Relaxed structures from a DFT study of Cr on Cd's site in CdSe (P63mc)

They can include metastable forms and reference structures, such as a clean host or a free molecule. Learned potentials proposed many of the starting structures, and made any amorphous part.

A periodic cell (Cd23CrSe24, charge -1, net moment 5 μB), relaxed in HSE06:
48
Lattice="8.6326 0 -7.0431 -4.3163 7.476 -7.0431 4.3163 7.476 7.0431" pbc="T T T"
Cd 4.326 5.001 -10.568
Cd 6.445 8.748 -10.558
Se 4.311 4.971 -7.918
Se 2.152 8.716 -7.91
Se 6.472 8.705 -7.903
Cd 6.516 6.185 -7.068
Cd -2.164 6.276 -7.059
Cr 8.642 2.473 -7.018
Cd 2.155 6.218 -7.047
Cd 4.313 9.96 -7.042
Cd 8.624 9.972 -7.046
Se 4.324 2.49 -4.404
Se 8.642 2.491 -4.44
Se -2.145 6.243 -4.399
Se 2.168 6.234 -4.397
Se 6.492 6.227 -4.404
Se 0.002 9.972 -4.394
Se 4.325 9.974 -4.389
Se 8.645 9.977 -4.396
Se 6.478 13.72 -4.401
Cd 2.172 1.259 -3.474
Cd 6.518 1.277 -3.524
Cd 8.647 4.939 -3.524
Cd 0.003 4.996 -3.48
Cd 4.333 4.981 -3.524
Cd 2.16 8.727 -3.517
Cd 6.491 8.715 -3.528
Cd 10.801 8.726 -3.469
Cd 4.327 12.476 -3.522
Se 2.108 1.275 -0.857
Se -0.002 4.902 -0.864
Se 4.298 4.976 -0.873
Se 8.623 4.979 -0.867
Se 2.148 8.712 -0.871
Se 6.46 8.713 -0.879
Se 10.835 8.755 -0.852
Se -0.011 12.466 -0.871
Se 4.305 12.45 -0.873
Cd 4.277 2.461 -0.014
Cd 2.098 6.197 -0.012
Cd 6.456 6.217 -0.002
Cd 10.773 6.28 -0.024
Cd 8.655 9.928 -0.02
Cd 4.305 9.959 0.016
Se 2.155 6.243 2.646
Se 6.476 6.242 2.648
Se 4.324 9.975 2.651
Cd 4.312 4.992 3.52

A periodic cell (Cd23CrSe24, charge +4), relaxed in HSE06:
48
Lattice="8.6326 0 -7.0431 -4.3163 7.476 -7.0431 4.3163 7.476 7.0431" pbc="T T T"
Cd 2.036 8.63 -10.531
Se 4.308 4.967 -7.95
Se 2.166 8.717 -7.938
Se 6.472 8.751 -7.943
Cr 8.632 2.493 -7.03
Cd 4.194 2.574 -6.963
Cd 2.166 6.23 -7.004
Cd 6.313 6.312 -7.021
Cd 4.313 9.978 -7.006
Cd 8.639 9.964 -7
Cd 0.142 10.071 -7.005
Cd 6.48 13.559 -7.021
Se 8.645 2.48 -4.819
Se 4.322 2.521 -4.351
Se 6.465 6.237 -4.433
Se 2.151 6.25 -4.362
Se 0.009 9.979 -4.419
Se 4.312 9.979 -4.389
Se 8.618 9.954 -4.358
Se 6.481 13.71 -4.429
Se -2.173 6.224 -4.342
Cd 0.023 4.95 -3.684
Cd 4.314 5.032 -3.537
Cd 8.598 5.13 -3.497
Cd -2.01 8.669 -3.492
Cd 2.175 8.736 -3.508
Cd 6.448 8.732 -3.515
Cd 0.047 12.441 -3.511
Cd 4.332 12.448 -3.506
Cd 8.601 12.44 -3.54
Se 4.309 4.996 -0.905
Se 8.612 4.984 -0.901
Se 2.123 8.695 -0.87
Se 6.508 8.691 -0.875
Se 0.005 12.459 -0.884
Se 4.333 12.488 -0.869
Se 1.794 1.45 -0.732
Se -0.001 4.571 -0.738
Se 11.133 8.928 -0.72
Cd 4.321 9.956 -0.078
Cd 6.468 6.228 0.043
Cd 2.298 6.29 0.095
Cd 2.156 13.53 0.093
Se 4.309 9.949 2.605
Se 2.179 6.195 2.702
Se 6.495 6.22 2.686
Cd 2.155 8.727 3.373
Cd 6.456 8.715 3.358

A periodic cell (Cd23CrSe24, charge +4), relaxed in HSE06:
48
Lattice="8.6326 0 -7.0431 -4.3163 7.476 -7.0431 4.3163 7.476 7.0431" pbc="T T T"
Se 2.143 8.74 -7.962
Se 6.473 8.7 -7.964
Se 4.284 4.992 -7.922
Cd 4.323 9.969 -7.056
Cr 8.625 2.489 -7.043
Cd 4.307 2.55 -6.973
Cd -2.2 6.202 -6.964
Cd 6.433 6.219 -7.047
Cd 2.151 6.268 -7.022
Cd 8.632 9.928 -7.02
Cd 6.512 13.68 -7.047
Se 8.639 2.491 -4.665
Se 2.132 6.232 -4.376
Se 6.457 6.236 -4.417
Se 0.012 9.989 -4.412
Se 4.313 9.971 -4.394
Se 8.644 9.952 -4.371
Se 6.49 13.69 -4.417
Se 4.3 2.494 -4.344
Se -2.143 6.213 -4.344
Cd 6.449 1.212 -3.568
Cd 8.614 5.025 -3.562
Cd -2.112 8.716 -3.565
Cd 0.01 4.917 -3.534
Cd 4.3 4.995 -3.522
Cd 2.144 8.723 -3.517
Cd 6.461 8.715 -3.521
Cd 8.625 12.44 -3.516
Cd 0.02 12.461 -3.51
Cd 4.334 12.463 -3.524
Se 4.333 5.002 -0.876
Se 8.657 4.995 -0.911
Se 2.137 8.66 -0.867
Se 6.519 8.729 -0.865
Se 0.014 12.425 -0.871
Se 4.281 12.505 -0.873
Se 1.935 1.363 -0.774
Se 0.004 4.734 -0.78
Se 10.98 8.849 -0.776
Cd 4.311 9.966 -0.07
Cd 4.343 2.535 0.002
Cd 6.502 6.226 0.014
Cd 2.215 6.197 0.077
Se 4.311 9.959 2.583
Se 2.171 6.241 2.707
Se 6.486 6.251 2.676
Cd 2.186 8.748 3.515
Cd 6.429 8.744 3.511

A periodic cell (Cd23CrSe24, charge +4, net moment 4 μB), relaxed in HSE06:
48
Lattice="8.6326 0 -7.0431 -4.3163 7.476 -7.0431 4.3163 7.476 7.0431" pbc="T T T"
Se 2.149 8.745 -7.958
Se 6.477 8.697 -7.952
Se 4.289 4.994 -7.924
Cd 6.445 6.209 -7.053
Cr 8.625 2.492 -7.038
Cd 4.309 2.551 -6.977
Cd -2.2 6.213 -6.972
Cd 2.155 6.267 -7.03
Cd 8.636 9.938 -7.018
Cd 4.327 9.972 -7.047
Cd 6.514 13.683 -7.043
Se 8.636 2.485 -4.655
Se 2.131 6.23 -4.38
Se 6.458 6.224 -4.42
Se 8.643 9.947 -4.369
Se 0.007 9.979 -4.415
Se 4.315 9.967 -4.39
Se 6.479 13.693 -4.415
Se 4.297 2.487 -4.346
Se -2.154 6.212 -4.347
Cd 6.452 1.214 -3.561
Cd 8.617 5.018 -3.555
Cd 0.003 4.926 -3.536
Cd 4.296 4.991 -3.528
Cd -2.116 8.711 -3.548
Cd 2.144 8.722 -3.519
Cd 6.464 8.704 -3.52
Cd 0.01 12.449 -3.513
Cd 8.612 12.437 -3.521
Cd 4.324 12.457 -3.518
Se 4.335 5.002 -0.882
Se 8.658 4.996 -0.908
Se 2.142 8.673 -0.87
Se 6.523 8.729 -0.867
Se 0.014 12.432 -0.874
Se 4.281 12.512 -0.869
Se 1.943 1.37 -0.776
Se 0.022 4.738 -0.786
Se 10.983 8.85 -0.781
Cd 4.318 9.974 -0.069
Cd 4.336 2.533 -0.003
Cd 6.5 6.23 0.017
Cd 2.218 6.21 0.068
Se 4.313 9.965 2.582
Se 2.167 6.243 2.701
Se 6.479 6.244 2.675
Cd 2.191 8.749 3.516
Cd 6.423 8.736 3.513

A periodic cell (Cd23CrSe24, charge +1, net moment 3 μB), relaxed in DD-RSH-CAM:
48
Lattice="8.6326 0 -7.0431 -4.3163 7.476 -7.0431 4.3163 7.476 7.0431" pbc="T T T"
Se 2.146 8.733 -7.956
Se 6.442 8.751 -7.976
Se 4.278 4.981 -7.919
Cd 6.51 13.707 -7.066
Cd 4.344 2.518 -6.994
Cd 2.135 6.242 -7.025
Cd 6.376 6.291 -7.043
Cd 8.624 9.931 -7.026
Cd 4.297 9.995 -7.033
Se 8.628 2.521 -4.637
Se 4.303 2.494 -4.351
Se 2.128 6.232 -4.372
Se 6.451 6.253 -4.406
Se 0.006 9.966 -4.426
Se 4.32 9.972 -4.393
Se 8.66 9.95 -4.372
Se 6.486 13.711 -4.424
Se -2.144 6.211 -4.347
Cd 6.479 1.241 -3.562
Cd 8.613 5.012 -3.567
Cd -2.156 8.732 -3.586
Cd 0.008 4.958 -3.465
Cd 4.303 5.007 -3.523
Cd 2.162 8.726 -3.513
Cd 6.482 8.737 -3.505
Cd 0.02 12.443 -3.524
Cd 8.622 12.449 -3.524
Cd 4.33 12.468 -3.529
Se 4.288 4.974 -0.874
Se 8.646 5.01 -0.917
Se 2.151 8.681 -0.863
Se 6.532 8.713 -0.859
Se 0.002 12.42 -0.877
Se 4.321 12.444 -0.882
Se 2.033 1.186 -0.796
Se 10.979 8.841 -0.777
Se -0.087 4.893 -0.749
Cr 0.078 2.528 -0.059
Cd 4.291 2.481 -0.024
Cd 6.465 6.213 -0.002
Cd 4.336 9.941 -0.028
Cd 2.157 6.212 0.058
Cd 2.16 13.593 0.057
Se 6.481 6.228 2.648
Se 4.344 9.979 2.636
Se 2.172 6.252 2.701
Cd 6.46 8.701 3.535
Cd 2.21 8.757 3.542

A periodic cell (Cd23CrSe24, net moment 4 μB), relaxed in DD-RSH-CAM:
48
Lattice="8.6326 0 -7.0431 -4.3163 7.476 -7.0431 4.3163 7.476 7.0431" pbc="T T T"
Cd 4.311 4.997 -10.564
Se 4.277 4.98 -7.914
Se 2.147 8.731 -7.941
Se 6.451 8.726 -7.916
Cd 4.355 2.483 -7.04
Cr 8.63 2.484 -7.038
Cd 2.132 6.241 -7.032
Cd 6.416 6.246 -7.032
Cd 8.626 9.947 -7.045
Cd 4.295 9.987 -7.036
Se 4.325 2.482 -4.384
Se 8.714 2.544 -4.449
Se -2.143 6.222 -4.368
Se 2.138 6.229 -4.379
Se 6.464 6.237 -4.383
Se 0.027 9.965 -4.406
Se 4.324 9.98 -4.389
Se 8.633 9.98 -4.4
Se 6.493 13.744 -4.423
Cd 6.542 1.292 -3.556
Cd 2.162 1.238 -3.474
Cd -0.002 4.966 -3.461
Cd 4.307 4.982 -3.525
Cd 8.637 5.01 -3.506
Cd -2.129 8.726 -3.517
Cd 2.175 8.721 -3.507
Cd 6.481 8.728 -3.516
Cd 0.015 12.455 -3.527
Cd 4.339 12.486 -3.541
Se 4.283 4.961 -0.873
Se 8.633 5.01 -0.863
Se 2.152 8.684 -0.86
Se 6.504 8.711 -0.873
Se 10.864 8.777 -0.923
Se -0.006 12.436 -0.88
Se 4.32 12.437 -0.892
Se 2.078 1.193 -0.816
Se -0.084 4.923 -0.808
Cd 4.272 2.455 -0.015
Cd 2.105 6.181 0.009
Cd 6.442 6.217 -0.002
Cd 10.811 6.275 -0.035
Cd 4.331 9.942 -0.014
Cd 2.165 13.638 0.027
Se 6.481 6.238 2.647
Se 4.351 9.977 2.632
Se 2.17 6.239 2.655
Cd 2.176 8.743 3.474

A periodic cell (Cd23CrSe24, charge -1, net moment 5 μB), relaxed in DD-RSH-CAM:
48
Lattice="8.6326 0 -7.0431 -4.3163 7.476 -7.0431 4.3163 7.476 7.0431" pbc="T T T"
Cd 4.326 5 -10.568
Cd 6.446 8.746 -10.556
Se 4.309 4.972 -7.918
Se 2.153 8.716 -7.908
Se 6.472 8.706 -7.901
Cd 6.513 6.188 -7.067
Cd -2.162 6.272 -7.059
Cr 8.641 2.473 -7.019
Cd 2.154 6.218 -7.047
Cd 4.313 9.96 -7.042
Cd 8.625 9.971 -7.046
Se 4.323 2.49 -4.404
Se 8.643 2.494 -4.418
Se -2.144 6.241 -4.399
Se 2.168 6.235 -4.397
Se 6.49 6.228 -4.402
Se 0.004 9.972 -4.393
Se 4.325 9.974 -4.389
Se 8.644 9.977 -4.396
Se 6.478 13.718 -4.401
Cd 2.172 1.258 -3.476
Cd 6.517 1.277 -3.523
Cd 8.646 4.942 -3.522
Cd 0.004 4.996 -3.481
Cd 4.332 4.981 -3.524
Cd 2.16 8.727 -3.518
Cd 6.491 8.715 -3.528
Cd 10.8 8.726 -3.471
Cd 4.326 12.476 -3.522
Se 2.123 1.263 -0.864
Se -0.004 4.923 -0.868
Se 4.301 4.977 -0.872
Se 8.622 4.978 -0.864
Se 2.149 8.714 -0.872
Se 6.459 8.714 -0.88
Se 10.819 8.745 -0.86
Se 4.306 12.448 -0.874
Se -0.011 12.463 -0.871
Cd 4.279 2.461 -0.014
Cd 2.1 6.201 -0.013
Cd 6.457 6.219 -0.002
Cd 10.773 6.278 -0.024
Cd 8.653 9.928 -0.021
Cd 4.305 9.959 0.015
Se 2.155 6.244 2.645
Se 6.476 6.24 2.647
Se 4.324 9.975 2.648
Cd 4.312 4.992 3.521

A periodic cell (Cd23CrSe24, charge +4), relaxed in DD-RSH-CAM with forces of up to 0.11 eV/Å left:
48
Lattice="8.6326 0 -7.0431 -4.3163 7.476 -7.0431 4.3163 7.476 7.0431" pbc="T T T"
Se 2.151 8.735 -7.969
Se 6.474 8.698 -7.972
Se 4.285 4.989 -7.937
Cd 6.441 6.209 -7.054
Cd 4.334 2.539 -6.974
Cd -2.191 6.218 -6.974
Cd 2.157 6.264 -7.015
Cd 8.635 9.938 -7.012
Cd 4.321 9.973 -7.041
Cd 6.502 13.698 -7.05
Se 8.627 2.484 -4.705
Se 2.135 6.237 -4.378
Se 6.465 6.24 -4.437
Se 8.648 9.949 -4.366
Se 0.011 9.974 -4.423
Se 4.316 9.967 -4.402
Se 6.471 13.688 -4.425
Se 4.294 2.49 -4.348
Se -2.147 6.221 -4.346
Cd 6.453 1.22 -3.569
Cd 8.602 5.001 -3.558
Cd -2.135 8.733 -3.568
Cd 0.009 4.919 -3.529
Cd 4.298 4.997 -3.515
Cd 2.139 8.722 -3.502
Cd 6.448 8.713 -3.499
Cd 0.009 12.441 -3.507
Cd 8.606 12.444 -3.525
Cd 4.307 12.452 -3.504
Se 4.339 5.007 -0.885
Se 8.664 4.98 -0.923
Se 2.137 8.674 -0.867
Se 6.529 8.736 -0.871
Se 0.014 12.428 -0.87
Se 4.284 12.508 -0.868
Se 1.899 1.387 -0.755
Se 0.018 4.691 -0.762
Se 11.048 8.878 -0.759
Cd 4.329 9.966 -0.068
Cr 0.011 2.5 0.003
Cd 4.344 2.54 -0.009
Cd 6.506 6.234 0.02
Cd 2.214 6.204 0.069
Se 4.305 9.964 2.586
Se 2.164 6.238 2.706
Se 6.481 6.244 2.672
Cd 2.187 8.734 3.534
Cd 6.418 8.732 3.515

A periodic cell (Cd23CrSe24, charge +4, net moment 4 μB), relaxed in DD-RSH-CAM:
48
Lattice="8.6326 0 -7.0431 -4.3163 7.476 -7.0431 4.3163 7.476 7.0431" pbc="T T T"
Se 2.163 8.745 -7.974
Se 6.486 8.683 -7.955
Se 4.294 4.996 -7.911
Cr 8.573 2.446 -7.081
Cd 6.49 6.188 -7.06
Cd 4.267 2.545 -6.975
Cd -2.193 6.266 -6.976
Cd 2.155 6.275 -7.036
Cd 8.635 9.946 -7.036
Cd 4.341 9.951 -7.048
Cd 6.489 13.668 -7.05
Se 8.664 2.499 -4.632
Se 2.127 6.225 -4.384
Se 6.461 6.225 -4.418
Se 0.014 9.982 -4.409
Se 4.314 9.974 -4.392
Se 8.632 9.958 -4.387
Se 6.488 13.699 -4.415
Se 4.298 2.486 -4.346
Se -2.141 6.208 -4.345
Cd 6.489 1.238 -3.583
Cd 8.619 4.993 -3.569
Cd -2.133 8.715 -3.558
Cd 2.117 1.264 -3.474
Cd 0.006 4.925 -3.486
Cd 4.297 4.989 -3.53
Cd 2.147 8.714 -3.518
Cd 6.464 8.702 -3.527
Cd 8.62 12.44 -3.508
Cd 0.019 12.454 -3.51
Cd 4.328 12.465 -3.519
Se 4.348 5.011 -0.88
Se 8.641 4.967 -0.915
Se 2.145 8.678 -0.869
Se 6.48 8.73 -0.873
Se 0.018 12.448 -0.867
Se 4.276 12.52 -0.868
Se 2.027 1.382 -0.764
Se 0.058 4.78 -0.774
Se 10.812 8.771 -0.821
Cd 4.303 9.994 -0.051
Cd 4.361 2.534 -0.004
Cd 6.516 6.236 0.018
Cd 2.218 6.209 0.063
Se 4.313 9.96 2.607
Se 2.173 6.24 2.697
Se 6.485 6.259 2.676
Cd 2.168 8.743 3.517

A periodic cell (Cd23CrSe24, charge +2, net moment 2 μB), relaxed in DD-RSH-CAM:
48
Lattice="8.6326 0 -7.0431 -4.3163 7.476 -7.0431 4.3163 7.476 7.0431" pbc="T T T"
Se 2.158 8.735 -7.97
Se 6.473 8.691 -7.954
Se 4.29 4.983 -7.916
Cr 8.569 2.44 -7.072
Cd 6.463 6.197 -7.061
Cd 6.472 13.663 -7.051
Cd 4.257 2.53 -6.981
Cd -2.188 6.239 -6.982
Cd 2.141 6.252 -7.03
Cd 4.324 9.953 -7.029
Cd 8.627 9.951 -7.038
Se 8.675 2.502 -4.623
Se 2.139 6.229 -4.379
Se 6.474 6.234 -4.426
Se 0.03 9.979 -4.409
Se 4.323 9.98 -4.391
Se 8.635 9.965 -4.393
Se 6.485 13.711 -4.419
Se 4.303 2.494 -4.348
Se -2.137 6.212 -4.342
Cd 6.49 1.245 -3.574
Cd 8.625 5.009 -3.557
Cd -2.109 8.718 -3.552
Cd 2.127 1.26 -3.482
Cd 0.021 4.934 -3.503
Cd 4.317 5.008 -3.531
Cd 2.175 8.719 -3.511
Cd 6.478 8.72 -3.525
Cd 0.035 12.455 -3.506
Cd 4.328 12.471 -3.509
Cd 8.623 12.45 -3.517
Se 4.338 5.005 -0.886
Se 8.623 4.963 -0.915
Se 2.138 8.678 -0.868
Se 6.473 8.718 -0.88
Se 0.005 12.455 -0.865
Se 4.281 12.502 -0.866
Se 2.017 1.372 -0.759
Se 0.038 4.77 -0.778
Se 10.814 8.775 -0.834
Cd 4.357 2.537 0.001
Cd 6.498 6.24 0.03
Cd 4.303 9.981 -0.049
Cd 2.205 6.21 0.055
Se 4.319 9.958 2.616
Se 2.182 6.231 2.687
Se 6.49 6.258 2.675
Cd 2.168 8.74 3.495
